Calculated properties

Within WC, body-centered cubic rubidium (-0.8% biaxial strain in the (001) plane) is found to have a density of states within about 0.2 eV of the Fermi energy of 0.890 states/eV per atom and a mean Fermi speed of 7.330 10⁵ m/s.
alpha-MoB2 (P6/mmm) was studied in DFT-PBEsol (remark: without LO-TO splitting), where its maximum zone-center phonon frequency (no LO-TO splitting) equals 866 cm-1.
minrecordite (C$_{2}$CaO$_{6}$Zn) was studied in DFT-PBE, where its CBM effective mass equals 1.00 m0.
Within RPBE, NaCl-type lanthanum monosulfide (+3% biaxial strain in the (001) plane) is found to have a mean atomic volume of 27.7 A^3/atom. When unstrained LaS (Fm-3m) is measured, the volume is 25.08 Å³/atom (diffraction).
Within DFT (r2SCAN), hexagonal Li3P (P63/mmc) is found to have a c-axis length of 7.547 Å and a theoretical density of 1.481 g/cm3. In the lab, it shows a = 4.273, c = 7.595 Å (Na3As type) and a density of 1.43 g/cm³ (Na3As type, 298 K).
zinc-blende cadmium sulfide (F$\bar{4}$3m) (+4.5% biaxial strain in the (001) plane) was studied in GLLB-SC, where its calculated energy band gap equals 2.06 eV. Measurements on unstrained CdS (β, zincblende, F-43m) find a band gap of 2.5 eV.
hcp Cd (P63/mmc) (at 3 GPa) was studied in DFT-PBEsol, where its cell parameter a equals 2.973 Å, its c-axis length equals 5.198 Å, its theoretical density equals 9.380 g/cm3, its mean NN distance equals 2.973 Å, its shortest bond length from Cd to its first coordination sphere equals 2.973 Å and its largest Cd–ligand distance in the first coordination shell equals 3.115 Å. Experimentally, Cd (P63/mmc) at ambient pressure has a density of 8660 kg/m³ (293 K). Experimentally, Cd (distorted hcp, P63/mmc) at ambient pressure has a = 2.979, c = 5.618 Å (299 K).
Within MACE-MPA-0 (machine-learned potential), CNNbV (R3m) is found to have a mean atomic volume of 10.1 A^3/atom.